First-principles data

When the neutral Mg self-interstitial (Mg_i) in C15 LaMg2 (24-atom cell) is calculated with revTPSS, the DOS within ~0.4 eV of E_F is 0.905 states/eV per atom.
When ZnK4P2 in No. 166 is calculated with GGA-PBEsol, the a-axis length is 5.577 angstrom and the unit-cell parameter c is 25.91 angstrom. Measurements on it find a = 5.664, c = 26.101 Å (diffraction).
We ran PW91 on an atomically thin sheet of ordered Sb2S1.5Se0.5Te (remark: doubtful) and found that its CBM depth below vacuum is 4.36 eV.
We ran vdW-DF-cx on an atomically thin sheet of InTe in No. 160 (2 layers) and found that its theoretical minimum direct band gap is 1.007 eV. In the lab, InTe (P63/mmc) shows a band gap of 2.1 eV (film, 1 layer, scanning tunnelling spectroscopy).
When neutral Se on the S site (SeS) in ordered PbS0.5Se0.5 in No. 166 (28-atom cell, from the pure elements) is calculated with DFT-LDA, the E_form is 0.22 eV.
We ran GGA-PBEsol on a neutral vacancy on the S sublattice (VS) (next to 5 Mg and 1 Zn) in ordered Mg0.6Zn0.4S in No. 139 (50-atom cell) and found that its mean radial displacement of the defect's first coordination shell (positive outward) is 0.097 angstrom and its largest displacement magnitude among host-lattice atoms is 0.153 angstrom.
When Cl on the S site (ClS) in ordered CdS0.5Se0.5 in No. 166 (14.3% Cl) is calculated with PBE+D3, the DOS within ~0.4 eV of E_F is 0.076 states/eV per atom.
When Cu on the Zn site (CuZn) (site 2 of 2) in ordered Mg0.2Zn0.8O in No. 139 (1 in 20) is calculated with r2SCAN+rVV10, the net μ_spin per cell is 1 Bohr magnetons and the maximum atom-resolved spin moment is 0.662 Bohr magnetons.
When the (100) β-Ga2O3 surface in No. 12 (11.9 Å film) is calculated with DFT-LDA, the CBM depth below vacuum is 5.25 eV. Experiment gives the (100) surface of Ga2O3 (C2/m) an electron affinity of 4 eV (single crystal, (100) face, photoemission spectroscopy).
We ran GGA-PBE on Bi substituting for Si in Ta2SiGe in Imm2 (1 in 8) and found that its DOS within ~0.4 eV of E_F is 0.441 states/eV per atom.
When the (11-20) ordered Cd0.5Zn0.5O surface in No. 156 (6.8 Å film) is calculated with GGA-PBEsol, the ionisation energy is 5.88 eV.
When a neutral vacancy on the Sn sublattice (VSn) in a sheet of SnZrTe4 (36-atom cell) is calculated with r2SCAN+D3(BJ), the DOS within ~0.4 eV of E_F is 0.275 states/eV per atom.
We ran GGA-PBE on a (100) film of RuCoGeSi (about 14 Å thick (on the ordered crystal's own axes), with Sn for the outermost Ge) and found that its DOS within ~0.2 eV of E_F is 0.544 states/eV per atom, its spin polarisation near the Fermi level is -8.32 % and its maximum atom-resolved spin moment is 0.649 Bohr magnetons.
We ran GFN1-xTB (tight binding) on beta-tin Si in I41/amd and found that its DOS within ~0.4 eV of E_F is 0.541 states/eV per atom.
We ran GGA-PBEsol on the (110) CaBrCl surface in No. 10 (7.1 Å film) and found that its surface energy is 0.27 J/m².
When Se substituting for P (site 8 of 8) in In3Al5P8 in Cm (1 in 16) is calculated with r2SCAN meta-GGA (remark: doubtful: it includes the strain energy of another functional's geometry), the substitutional energy is 0.73 eV.
We ran PBE+D3(BJ) on an atomically thin sheet of ordered MoTe0.5S1.5 in No. 8 (2 layers) and found that its cleaving energy is 0.63 J/m².
We ran PBE+D3(BJ) on an atomically thin sheet of ZnSnSe2 in No. 160 (3 layers) and found that its mean nearest-neighbor separation is 2.566 angstrom, its thickness between the outermost atoms is 20.55 angstrom and its avg. interlayer spacing is 7.838 angstrom.
When an atomically thin sheet of ordered Sn0.25Ge0.75C is calculated with GGA-PBE (remark: doubtful: the cell and its end members may not have kept one structure), the enthalpy of mixing from the two-dimensional end members GeC and SnC of the same structure type is 42.09 meV/atom.
When the (100) K4OI2 surface in No. 139 (5.4 Å film) is calculated with GGA-PBE, the CBM depth below vacuum is 1.74 eV.
When a neutral vacancy on the S sublattice (VS) in LaRbS2 in No. 166 (28-atom cell, from the pure elements) is calculated with SevenNet-0 (machine-learned potential), the E_form is 3.38 eV.
We ran r2SCAN meta-GGA on Bi on the Te site (BiTe) in MnTe2 in No. 205 (1 in 16) (remark: not the ground state) and found that its DOS within ~0.4 eV of E_F is 0.437 states/eV per atom, its spin polarisation near the Fermi level is 11.29 %, its net μ_spin per cell is 26.96 Bohr magnetons and its maximum atom-resolved spin moment is 3.797 Bohr magnetons.
When BiYNa in No. 139 is calculated with GGA-PBE, the DOS within ~0.4 eV of E_F is 0.473 states/eV per atom.
We ran WC on the (010) SnSi2 surface in No. 44 (6.2 Å film, hydrogen-capped) and found that its ionisation energy is 4.79 eV.
We ran r2SCAN meta-GGA on the (11-20) Ga2NP surface in No. 156 (5.3 Å film) and found that its CBM depth below vacuum is 4.27 eV.
We ran GGA-PBEsol on WMoSi4 in Cmme and found that its a-axis length is 4.522 angstrom, its unit-cell parameter b is 7.820 angstrom and its unit-cell parameter c is 9.050 angstrom.
We ran PET-OMat-S (machine-learned potential) on AlZrHf2 in No. 25 and found that its volume per atom is 21.1 Å^3/atom.
We ran r2SCAN meta-GGA on ReFeTh2B8 in No. 38 and found that its DOS within ~0.4 eV of E_F is 0.214 states/eV per atom, its spin polarisation near the Fermi level is -19.88 %, its maximum atom-resolved spin moment is 2.392 Bohr magnetons and its formation energy referenced to the Cmmm phases of ThReB4 and ThFeB4 is -10.69 meV/atom.
When the (110) surface of BeNi in Pm-3m (7.3 Å film) is calculated with GGA-PBEsol, the surface energy is 2.63 J/m².
We ran DFT-LDA on the (010) ScYLa2O6 surface in No. 8 (3.7 Å film) and found that its theoretical band gap is 3.13 eV.
We ran DFT-LDA on the (11-20) surface of ScBC in P63/mmc (8.7 Å film) (remark: doubtful: it includes the strain energy of another functional's geometry) and found that its surface energy is 2.99 J/m².
When BiSb3SeSTe4 in No. 8 is calculated with SevenNet-l3i5+D3(BJ) (machine-learned potential), the Hill shear modulus is 16.26 GPa, the VRH-averaged elastic modulus E is 42.50 GPa, the highest Gamma-point phonon wavenumber of the calculated cell is 177.1 cm-1 and the formation energy referenced to the P1 phases of BiSb3Se2Te4 and BiSb3S2Te4 is 3.691 meV/atom.